DFT results

Mn₂CoNiP₂ in Pmn2₁, (001) in-plane biaxial strain of +1.5% | MACE-MPA-0 (machine-learned potential) | volume 11.6 Å³/atom
C36 NbCo₂ in P6₃/mmc | r2SCAN | density of states within about 0.4 eV of the Fermi level 1.387 states/eV per atom
3C-SiC in F-43m | non-SCC DFTB (tight binding) | energy relative to the R3m structure -4.03 meV/atom
Ti₄Nb₃Al₉ in P4/mmm | PBEsol | lattice constant a 5.599 Å | lattice constant c 8.138 Å | density 4.642 g/cm³ | mean distance to the nearest neighbour 2.796 Å | shortest distance from Ti to its first shell of neighbours 2.799 Å | longest distance from Ti to its first shell of neighbours 2.841 Å; vs experimental value: a = 5.607, c = 8.27 Å (X-ray diffraction)
LaY in P-6m2, external pressure of 4 GPa | LDA | volume 28.7 Å³/atom
CuZr in Cm | PBEsol | density of states within about 0.2 eV of the Fermi level 1.002 states/eV per atom
ordered Ca₀.₅Sr₀.₅SnO₃ in P4/mmm, external pressure of 6 GPa | PBE | mean electron mass 0.24 m_e
Li₂FeCoP₂ in P-4m2, (001) in-plane biaxial strain of +1% | r2SCAN+rVV10 | computed band gap 0.00 eV
Sc2CO in R-3m | PBEsol | energy of formation -1.99 eV/atom
InGaO₃ in Cm, uniaxial strain ∥ [010]: -1.5% | PBEsol | longest distance from O to its first shell of neighbours 2.175 Å | mean transverse strain 0.411 %
PbZrO3 in P4mm | HSE06@PBE | computed band gap 3.20 eV
cubic perovskite SnHfO₃, external pressure of 12 GPa | PBE0@PBE | computed band gap 3.31 eV
iron(II) disulfide in Pnnm, at the lattice parameters of FeSe₂ | PBE (remark: doubtful) | computed band gap 0.40 eV
MgPb in Pmma, -1.5% biaxial strain in the (001) plane | PBE (remark: doubtful) | density of states within about 0.2 eV of the Fermi level 0.406 states/eV per atom
TiTa₃Co₈ in P3m1, +1.5% strain along [0001], no Poisson relaxation | MACE-MPA-0 (machine-learned potential) | energy relative to the unstrained cell 2.534 meV/atom | uniaxial stress, positive in tension 4.190 GPa
Ge₃C in P3m1 | r2SCAN+SOC | computed band gap 0.00 eV
nickeline (NiAs) in P63/mmc, +2% biaxial strain in the (10-10) plane, other dimensions held | r2SCAN | density of states within about 0.2 eV of the Fermi level 0.523 states/eV per atom | mean Fermi velocity 5.817 10⁵ m/s | energy relative to the unstrained cell 10.37 meV/atom | mean in-plane stress, positive in tension 5.714 GPa
ε-iron monosilicide in P2₁3 | SevenNet-l3i5 (machine-learned potential) (remark: without LO-TO splitting) | top optical phonon 385 cm-1; vs experimental value: highest zone-centre phonon 454 cm⁻¹ (cubic B20, single crystal, 4 K, far-infrared reflectivity)
ordered In₀.₅Ga₀.₅P in P3m1 | MS2 | computed smallest direct gap 1.131 eV; vs experimental value: In0.5Ga0.5P (alloy, F-43m): band gap 1.98 eV
fcc aluminum | revPBE | bulk modulus 77 GPa; vs experimental value: bulk modulus 75.2 GPa (isothermal)
Al2AsBi in P-4m2 | PBE+D3(BJ) | shear modulus (Hill average) 29.50 GPa | Young's modulus (Hill average) 75.22 GPa | elastic constant C11 103.1 GPa | elastic constant C12 22.31 GPa | elastic constant C13 41.88 GPa | elastic constant C33 82.72 GPa
ordered HgS₀.₅Te₀.₅ in R3m, at the lattice parameters of Cd₂STe | MACE-MPA-0 (machine-learned potential) | elastic constant C44 10.10 GPa | Poisson's ratio (Hill average) 0.375 | longitudinal speed of sound in a polycrystal 2.813 km/s | transverse speed of sound in a polycrystal 1.257 km/s | elastic Debye temperature 134.0 K
ordered CuIn₀.₅Al₀.₅O₂ in P-3m1 | PBE | mean electron mass 0.52 m_e
ordered BiTe₀.₅Se₀.₅ in P3m1, (0001) in-plane biaxial strain of -1% | PBE+D3(BJ) | strain normal to the (0001) plane 1.109 %